PBEsol gives CuPt-ordered InAlP2 (R3m) a G_VRH of 37.97 GPa, a Young's modulus (Voigt–Reuss–Hill average) of 97.59 GPa, an elastic modulus C11 of 133.6 GPa, an elastic modulus C12 of 50.36 GPa and an elastic modulus C13 of 42.34 GPa.

PBEsol predicts that NbTaLi2O6 (R3) (biaxially strained by +1% in the (0001) plane) has a V/N of 10.7 A^3/atom.

HSE06@PBE predicts that a 2D form of germanium monosulfide has an E_vac − E_VBM of 5.51 eV.

PBE gives Zr4Si5P3 (Pm) (at the lattice parameters of Zr4As5P3) an average DOS within approximately ±0.4 eV of the Fermi level of 0.421 states/eV per atom.

r2SCAN gives Bi2In2Pd3 (C2/m) a mean first-shell distance at the Pd site of 2.868 Å.

GFN1-xTB (tight binding) gives Si3C (P3m1) a V/N of 16.3 A^3/atom.

PBE+D3(BJ) gives rhombohedral Sb2Se3 (R-3m) a ρ of 6.090 g cm⁻³, a mean NN distance of 2.835 Å, a lattice parameter along the a axis of 4.022 Å, a c-axis length of 28.05 Å and a mean first-shell distance at the Se site of 2.887 Å. Measurements on Sb2Se3 (Pnma) find a density of 5.81 g/cm³ (300 K). Measurements on Sb2Se3 (R-3m) find a = 4.02 Å (film, 15 nm, RHEED).

PBE gives HZO (Pmmn) a calculated smallest direct gap of 4.227 eV.